Simulation summary

compound  space group  case  method  remark  result  experiment
MnS$_3$Zr  P2$_1$/m, No. 11  -  optB86b-vdW  doubtful: it includes the strain energy of another functional's geometry  formation energy -1.26 eV per atom  -
Ge$_2$HfRh$_3$  P6$_3$/mmc, No. 194  (10$\bar{1}$0) surface, 7.3 Å thick film  DFT-HSE06  doubtful: it includes the strain energy of another functional's geometry  surface energy 2.06 J/m²  -
Zr3Ti3SiAs2  P-62m  (10-10) surface, 12.0 Å film  DFT-HSE06  doubtful: it includes the strain energy of another functional's geometry  surface energy 2.04 J/m²  -
Heusler AlCu$_2$Ti  -  -  DFT-r2SCAN  -  lattice constant a 5.984 Å; density 6.260 g/cm³; mean distance to the nearest neighbour 2.591 Å; mean distance from Cu to its 8 nearest neighbours 2.591 Å  a = 6.024 Å (diffraction)
CrCs$_2$I$_6$In  Fm$\bar{3}$m, No. 225  neutral In-site vacancy, calculated in a cell of 40 atoms  DFT (LDA)  not the ground state; doubtful: the moment doesn't fit the electron count, so bands are partly filled on this k-mesh  net spin moment of the cell 12.25 μB; largest spin moment on one atom 3.411 μB  -
BiSb$_4$Sc$_3$Se$_6$Te$_6$  Pm, No. 6  -  r2SCAN+D3(BJ)  -  mean distance from Sc to its 6 nearest neighbours 2.818 Å; mean distance from Bi to its 6 nearest neighbours 2.935 Å  -
ZrTiSn2S8  P2/m  Cl substituting for S (next to 2 Sn and 1 Ti), 1 in 16  rVV10  -  substitution energy -1.21 eV  -
Al$_2$InN$_3$  Imm2, No. 44  -  optB86b-vdW  -  calculated smallest direct gap 1.895 eV  -
1T-S$_2$Sn  -  two-dimensional structure, 3L  r2SCAN+rVV10  -  calculated smallest direct gap 2.106 eV  bulk S2Sn (P-3m1): smallest direct gap 2.88 eV (optical measurement)
Co$_3$Mn  R$\bar{3}$m, No. 166  -  DFT-PBEsol  doubtful  bulk modulus 217 GPa  -
As$_2$BaO$_8$Ti  C2/m, No. 12  neutral Ti antisite on the As site, calculated in a cell of 36 atoms  DFT-r2SCAN  -  net spin moment of the cell 1 μB; largest spin moment on one atom 0.124 μB  -
CoGeSn  F$\bar{4}$3m, No. 216  (110) surface, 18.7 Å thick film  DFT-HSE06  -  work function 4.61 eV  -